NbAu intermetallic (Cmme); r2SCAN; mass density: 13.63 g/cc; E_coh: 5.04 eV/atom; N(E_F): 0.64 per eV per atom
PbTi₂O₆ (lead titanium oxide) (C2/m); HSE06; enthalpy of formation: -2.36 eV/atom
BaCu9Ge4 (I4/mcm); PBEsol; mass density: 8.24 g/cc; E_compound − E_competing phases: -34 meV atom⁻¹; N(E_F): 0.20 per eV per atom
Al₁₁O₁₅N (P1), (101) slab; r2SCAN+rVV10; surface energy σ: 2.22 J m⁻²
C₆O₃N₆ (P2₁); r2SCAN+rVV10; total magnetic moment per atom: 0.00 μ_B/atom
BaGe₂P₂ (P4₂mc); r2SCAN+rVV10; mass density: 4.63 g/cc; E_compound − E_competing phases: -21 meV atom⁻¹; E_coh: 4.13 eV/atom [measured: density 4.6 g/cm³ (single crystal, measured density)]
La₂Ni₂In intermetallic (Pbam); r2SCAN; modulus of rigidity (G): 26 GPa; Young's modulus: 68 GPa
Mo11CoSi24 (P1); r2SCANh; average volume per atom: 13.1 Å3/atom
YGe₆₄ (yttrium germanide) (P4̄3m), interstitial boron atom (Bᵢ); r2SCAN (remark: with the framework broken); B–host binding energy for a single guest atom: -1.46 eV
FeB-type TiB; r2SCAN+rVV10; average volume per atom: 10.6 Å3/atom [measured: volume 10.67 Å³/atom (diffraction)]
Nb₃Te₄Se₂ (C2/m); r2SCAN+rVV10; energy per unit area required to peel a layer from the bulk: 27.1 meV/Å²
HoSc₂Fe₉ intermetallic (R3̄m); r2SCAN (remark: 4f moments left out); total magnetic moment per atom: 1.57 μ_B/atom